First-principles data

Q: What does rSCAN give for B6P (R-3m)?
A: The calculated widest gap near the Fermi level is 2.666 eV and the calculated gap between filled and empty levels is 2.666 eV.
Experiment gives B6P (R-3m) a band gap of 3.4 eV (rhombohedral, 298 K, indirect).

Task: estimate the HSE06@PBE result for a nanosheet of Br2 Pb1 (P3m1) (2 layers).
Answer: calculated band gap 3.39 eV
In the lab, bulk Br2 Pb1 (Pnma) shows an optical gap of 3.93 eV (8 K, two-photon excitation spectroscopy).